DFT results

According to PBE+U, Ni3As4O14 in P-1 has a unit cell dimension a of 5.005 Å, a b-axis lattice constant of 7.477 Å and a c lattice constant of 8.210 Å. According to DFT (PBE), ordered Si0.5Ge0.5 in Cm has a unit cell dimension a of 13.16 Å, a b-axis lattice constant of 3.969 Å, a c lattice constant of 9.714 Å, a mass density of 3.786 g/cm^3, an avg. NN distance rNN of 2.405 Å and a β angle of the conventional unit cell of 119.5 deg. At the DFT (LDA) level, Pb2TiVS6 in Pmm2 (+1.6% biaxial strain in the (001) plane) shows a unit cell dimension a of 4.695 Å, a b-axis lattice constant of 9.318 Å, a c lattice constant of 4.804 Å, a mass density of 5.575 g/cm^3, an avg. NN distance rNN of 2.354 Å and a smallest first-neighbour distance of vanadium of 2.057 Å. According to DFT (PBEsol), MnCoNi6 in P4/mmm (-0.8% biaxial strain in the (001) plane) has a unit cell dimension a of 3.459 Å, a c lattice constant of 7.065 Å, a mass density of 9.157 g/cm^3, an avg. NN distance rNN of 2.444 Å, a smallest first-neighbour distance of cobalt of 2.444 Å and a distance from Co to its farthest first-shell neighbor of 2.446 Å. At the DFT (PBEsol) level, ordered Sn0.2Si0.8 in R3m (-1.2% biaxial strain in the (0001) plane) shows a unit cell dimension a of 3.944 Å, a c lattice constant of 49.47 Å, a mass density of 3.454 g/cm^3, an avg. NN distance rNN of 2.385 Å, a smallest first-neighbour distance of tin of 2.505 Å and a distance from Sn to its farthest first-shell neighbor of 2.588 Å. At the DFT (PBE) level, CaGa4O7 in C2/c (+1% biaxial strain in the (001) plane) shows a unit cell dimension a of 13.41 Å, a b-axis lattice constant of 9.315 Å, a c lattice constant of 5.649 Å, a mass density of 4.200 g/cm^3, an avg. NN distance rNN of 1.896 Å and a smallest first-neighbour distance of calcium of 2.341 Å. Experimentally, MgSiN2 (Pna21) has a = 5.272, b = 6.473, c = 4.986 Å (300 K, time-of-flight neutron powder diffraction, on the paper's own axes). Experimentally, unstrained MgSiN2 (Pna21) has a density of 3140 kg/m³ (ceramic, 300 K). According to DFT (PBEsol), beta-NaFeO2-type magnesium silicon nitride (-3% biaxial strain in the (100) plane) has a unit cell dimension a of 5.400 Å, a b-axis lattice constant of 6.276 Å, a c lattice constant of 4.844 Å, a mass density of 3.253 g/cm^3, an avg. NN distance rNN of 1.803 Å and a smallest first-neighbour distance of silicon of 1.716 Å. According to PBE+D3(BJ), ZrReSe4 in P-6m2 (+0.8% uniaxial strain along [11-20]) has a unit cell dimension a of 3.490 Å, a c lattice constant of 12.35 Å, a mass density of 7.510 g/cm^3, an avg. NN distance rNN of 2.599 Å, a smallest first-neighbour distance of selenium of 2.535 Å and a distance from Se to its farthest first-shell neighbor of 2.665 Å.